Simulation summary

GLLB-SC run on zinc-blende InP (space group F-43m, cubic), +0.75% biaxial strain in the (111) plane finished: calculated lowest direct band-gap energy E_dir = 1.335 eV [experiment: unstrained InP (F-43m): band gap = 1.34 eV (298 K)]
PBE run on B2 ZrRu (space group Pm-3m) finished: density of states within about 0.2 eV of the Fermi energy = 0.307 states/eV per atom, mean Fermi velocity ⟨vF⟩ = 6.972 10⁵ m/s, directionally averaged bare plasma frequency = 4.975 eV, ρ0λ averaged over transport directions = 15.59 10⁻¹⁶ Ω m²
PBE run on MoWB (space group P3m1, trigonal) (remark: doubtful: it includes the strain energy of another functional's geometry) finished: formation energy per atom = -0.18 eV/atom
LDA run on AlCuPt2 (space group P4/mmm, tetragonal) finished: formation energy per atom = -0.73 eV/atom
r2SCAN run on Ga2InP3 (space group P3m1) finished: me* = 0.11 m₀
PET-OMAD-S (machine-learned potential) run on Li (space group Fm-3m) finished: volume = 20.2 Å3/atom [experiment: volume = 21.35 Å³/atom (diffraction)]
PBEsol run on Sc2InN3 (space group P3m1, trigonal) (remark: without LO-TO splitting) finished: highest Γ-point phonon frequency = 632 cm⁻¹
LDA run on TiSiO4 (space group F-43m, cubic) finished: formation energy per atom = -3.10 eV/atom
B3LYP run on Al2InSb3 (space group I-4m2, tetragonal) finished: calculated lowest direct band-gap energy E_dir = 1.861 eV
rSCAN run on w-AlN, -2.25% uniaxial strain along [11-20] finished: calculated lowest direct band-gap energy E_dir = 5.136 eV [experiment: unstrained AlN (hexagonal, P63mc): band gap = 6.28 eV (0 K)]
PET-MAD-S 1.6 (machine-learned potential) run on 1T-PdTe2, -2.4% biaxial strain in the (0001) plane finished: lowest Γ-point phonon frequency excluding acoustic modes (imaginary reported as negative) = 86.57 cm⁻¹
SCAN run on CuSc (space group Pm-3m, cubic), on the lattice of ScAu (remark: doubtful) finished: Hill shear modulus = 38.76 GPa, Poisson's ratio (Voigt–Reuss–Hill average) = 0.230, aggregate compressional wave velocity VP = 4.825 km/s, polycrystalline transverse sound velocity = 2.856 km/s, elastic Debye temperature θD = 353.2 K
SCAN run on Sn2Pb (space group Fm-3m, cubic), on the lattice of PtSn2 finished: mean Fermi velocity ⟨vF⟩ = 13.49 10⁵ m/s
PET-OMAD-S (machine-learned potential) run on ordered Li2Te0.25S0.75 (space group Pm-3m, cubic) finished: bulk modulus K = 35 GPa
PBEsol run on In2Ni (space group I4/mcm, tetragonal) finished: volume = 18.1 Å3/atom
PBEsol run on wurtzite CdS, at 2 GPa finished: volume = 24.1 Å3/atom [experiment: CdS (P63mc) at ambient pressure: volume = 25.12 Å³/atom (diffraction)]